CsRbVSe3 (space group C2/m) by r2SCAN+rVV10 => mean atomic volume 34.6 Å³ per atom
La4MgGa (space group Pm) by r2SCAN => mean atomic volume 30.3 Å³ per atom
Co2TiGa (space group P4/mmm) by r2SCAN => mean atomic volume 12.3 Å³ per atom; vs measured: Co2TiGa (Fm-3m): volume 12.47 Å³/atom (diffraction)
Sc5Ni2Sn (space group I4/mcm) by r2SCAN => mean atomic volume 20.1 Å³ per atom
Sr3In (space group P4/mmm) by r2SCAN => mean atomic volume 44.8 Å³ per atom
Co3Sn2Se2 (space group R-3m) by r2SCAN => mean atomic volume 16.5 Å³ per atom
Na2PdO2 (space group Immm) by r2SCAN => mean atomic volume 13.4 Å³ per atom
SrCu2GeSe4 (space group Pmn21) by r2SCAN+rVV10 => mean atomic volume 24.3 Å³ per atom
LiFeBO3 (space group P1) by r2SCAN+U => mean atomic volume 9.8 Å³ per atom; vs measured: LiFeBO3 (P21/c): volume 9.70 Å³/atom (293 K, diffraction)
C7H7IO3 (space group P21/c) by r2SCAN+rVV10 => mean atomic volume 10.3 Å³ per atom
La3Cu (space group Cmcm) by r2SCAN => mean atomic volume 30.6 Å³ per atom
La2HfVN5 (space group Cmc21) by r2SCAN => mean atomic volume 14.3 Å³ per atom
Ca3Cu5Ga6 (space group Pmmn) by r2SCAN => mean atomic volume 17.1 Å³ per atom
Co8Rh2Pt (space group C2/m) by r2SCAN => mean atomic volume 12.0 Å³ per atom
SrZnPF (space group P4/nmm) by r2SCAN => mean atomic volume 18.1 Å³ per atom; vs measured: volume 18.31 Å³/atom (diffraction)
Zr4SnN3 (space group P63/mmc) by r2SCAN => mean atomic volume 14.6 Å³ per atom
FeAs4 (space group C2/c) by r2SCAN => mean atomic volume 18.1 Å³ per atom
K3CaPu2O6 (space group C2/m) by r2SCAN+U => mean atomic volume 16.7 Å³ per atom
Mn3FeCl8 (space group C2/m) by r2SCAN+U+rVV10 => mean atomic volume 22.6 Å³ per atom
ordered Cs0.5Li0.5YO2 (space group Cmcm) by r2SCAN => mean atomic volume 15.2 Å³ per atom
LaAgZnGe2 (space group I-4m2) by r2SCAN => mean atomic volume 20.4 Å³ per atom
Cs2SnI2Br4 (space group I4/mmm) by r2SCAN+rVV10 => mean atomic volume 37.9 Å³ per atom
Na2YMnSe4 (space group P2/m) by r2SCAN => mean atomic volume 23.7 Å³ per atom
K2UPuO6 (space group Fm-3m) by r2SCAN => mean atomic volume 15.9 Å³ per atom